NiCuSb2 (P-3m1): calculated and measured properties

### Lattice constant a
| source | value | notes |
|---|---|---|
| PBE | 4.106 Å | calculated |
| r2SCAN | 4.063 Å | calculated |
| PBEsol | 4.043 Å | calculated |
| experiment | 4.051 Å | diffraction |

### Volume
| source | value | notes |
|---|---|---|
| HSE06 | 18.27 Å³/atom | calculated |
| SevenNet-0 (machine-learned potential) | 18.69 Å³/atom | calculated |
| PET-OMAD-S (machine-learned potential) | 17.9 Å³/atom | calculated |
| PBE | 18.79 Å³/atom | calculated |
| SCAN+rVV10 | 17.77 Å³/atom | calculated |
| GAM | 19.19 Å³/atom | calculated |
| HSEsol | 17.67 Å³/atom | calculated |
| MACE-MPA-0 (machine-learned potential) | 18.73 Å³/atom | calculated |
| PBEsol | 17.88 Å³/atom | calculated |
| PET-MAD-S 1.6 (machine-learned potential) | 18.21 Å³/atom | calculated |
| LDA | 17.61 Å³/atom | calculated |
| vdW-DF3-opt2 | 18.34 Å³/atom | calculated |
| WC | 18.11 Å³/atom | calculated |
| r2SCAN | 18.27 Å³/atom | calculated |
| experiment | 18.26 Å³/atom | diffraction |

### Lattice constant c
| source | value | notes |
|---|---|---|
| PBE | 5.149 Å | calculated |
| PBEsol | 5.054 Å | calculated |
| r2SCAN | 5.108 Å | calculated |
| experiment | 5.134 Å | 300 K, synchrotron powder XRD |